DFT results

Ti2RhSi2 (space group P4/mbm) by HISS -> electronic DOS in a window of about ±0.2 eV centered on the Fermi energy 0.293 states/eV per atom
tetragonal Ti₂WIn (space group P4/mmm), under uniaxial strain of +3% in the [110] direction, other dimensions fixed by MS2 -> electronic DOS in a window of about ±0.2 eV centered on the Fermi energy 0.620 states/eV per atom, avg. Fermi velocity v_F 3.455 10⁵ m/s
rhombohedral CdZn₃SeTe₃ (space group R3m), P = 8 GPa by PET-OMAD-S (machine-learned potential) -> average volume per atom 24.8 A^3/atom
Ba3Lu4O9 (space group R3), +1.5% shear strain between [1-100] and [0001] by HISS+SOC -> computed minimum direct band gap 5.695 eV [observed: unstrained Ba3Lu4O9 (R3): band gap 5.64 eV (powder, diffuse reflectance)]
P (space group Amm2), -1% biaxial strain in the (001) plane by HSE06+D3(BJ) -> computed minimum direct band gap 1.736 eV [observed: unstrained P (A17, Cmce): band gap 0.3 eV]
NbTi3N4 (space group Pmmm) by MS-PBEl (remark: doubtful: it includes the strain energy of another functional's geometry) -> heat of formation -1.48 eV/atom
tetragonal Pb₂CdSnTe₄ (space group P4mm), biaxially strained by -2.4% in the (110) plane by PET-OMAD-S (machine-learned potential) -> average volume per atom 29.9 A^3/atom
monoclinic Sr₂Ge₄Te₅S (space group C2/m) by optB88-vdW -> conduction-band effective mass 0.15 mₑ
CsKMgSe2 (space group I-4m2) by DFT (LDA) (remark: without LO-TO splitting) -> highest-frequency Γ mode without LO–TO splitting 260 cm⁻¹
tetragonal K₂MgSnTe₄ (space group I4̄2m) by DFT-PBEsol (remark: doubtful) -> ε_∞ (isotropic average) 7.650, zero-frequency electronic refractive index (directional average) 2.766
La2PdZnAs2O2 (space group P-4m2), +1.6% uniaxial strain along [100] by MACE-MPA-0 (machine-learned potential) (remark: without LO-TO splitting) -> highest-frequency Γ mode without LO–TO splitting 392 cm⁻¹
tetragonal Ca₃Pt₂Au (space group P4/mmm) by DFT-PBEsol -> B_0 70 GPa